First-principles data

Compound, Space group, Case, Method, Computed energy band gap [eV], measured
rock-salt BaO, Fm-3m, at 2 GPa, PBE0@PBE, 4.22, "BaO (rocksalt, Fm-3m) at ambient pressure: band gap 4.0 eV"
Ge5OSe4, I4/mmm, on the lattice of Sn5OSe4, PBEsol, 0.00, -
Ge₂SiN₄, Imma, sheared by +3.6% between the [001] and [100] axes, PBE, 2.31, -
Zn₂SiGeP₄, Pc, -, MS2, 1.45, -
ordered Sn₀.₈₇₅Si₀.₁₂₅C, P3m1, -, rev-vdW-DF2, 0.00, -
WSSe, P-6m2, (0001) in-plane biaxial strain of -3%, PBE0, 2.09, "WSSe (P3m1): optical gap 1.89 eV (film, 1 layer, 4 K, reflectance contrast and photoluminescence)"
Co2CuAl, P-6m2, on the lattice of Co2AgAl, MS2, 0.00, -
Bi₃GaIn₂, C222, "ε_biax = +1.6% in the (100) plane, all other strains zero", PBE+D3(BJ), 0.00, -
Fe7Ni, Im-3m, -, PBE, 0.00, -
ScLuSi₂O₇, C2, -, B3LYP, 7.00, -
VTa₃O₁₀, Pm, -, vdW-DF-C09, 1.40, -
orthorhombic ZnSnN2, Pna21, -, HSE06, 1.22, -
ZrTi3Si4, Pm, +0.5% biaxial strain in the (001) plane, LDA, 0.00, -
BiSbSe₃, -, two-dimensional (2D) nanosheet, PBE, 0.64, -
VSnS2Se2, P3m1, -1% biaxial strain in the (0001) plane, LDA, 0.00, -
BaZrO₃ (barium zirconate), Cmmm, in the unit cell of PbZrO₃, HSE06@PBE, 4.97, "unstrained BaZrO3 (perovskite, Pm-3m): band gap 5.0 eV (powder, optical spectroscopy)"
PbFCl-type SrFCl, -, (001) in-plane biaxial strain of -2.4%, HSE06@PBE, 7.26, -
Si₂GeO₆, C222, at 10 GPa, HSE06, 6.79, -
ordered Sn₀.₃₇₅Ge₀.₃₇₅Si₀.₂₅, Pmm2, +2% strain applied along the [010] axis, PBE0, 0.00, -
tetragonal barium carbide, -, -, B3PW91, 3.15, -
VNb₄C₅, R-3m, -, LDA, 0.00, -
Nb₂Cs₂I₃Br₃, Amm2, "ε_biax = +1% in the (001) plane, all other strains zero", HSE06@PBE, 1.45, -
YAlO₃ (yttrium orthoaluminate), R-3c, -2.4% strain applied along the [0001] axis, PBE, 4.91, -
Ta₂LuLaO₈, C2, (001) in-plane biaxial strain of +2%, HSE06@PBE, 6.02, -